NbSi2C3 (space group Imm2)
functional: SevenNet-l3i5 (machine-learned potential)
volume: 11.6 Å3/atom

LiNbO3-type TiNiO3
functional: r²SCAN
volume: 10.0 Å3/atom
expt.: TiNiO3 (R-3): volume 10.11 Å³/atom (diffraction)

1T-PtTe2
functional: r²SCAN
volume: 26.1 Å3/atom
expt.: volume 24.43 Å³/atom (diffraction)

simple cubic Bi (space group Pm-3m)
functional: SCAN
volume: 33.9 Å3/atom
expt.: Bi (R-3m): volume 35.07 Å³/atom (78 K, diffraction)

Ir2Cu3Al3 (space group P-6m2), at 2 GPa
functional: PBE
volume: 14.7 Å3/atom

Co9NbTaTi (space group P4mm)
functional: r²SCAN
volume: 11.5 Å3/atom

RhO2 (space group P42/mnm), +2.25% uniaxial strain along [110]
functional: LDA
volume: 10.2 Å3/atom

InCd2AsO2 (space group I4/mmm)
functional: MACE-MPA-0 (machine-learned potential)
volume: 18.2 Å3/atom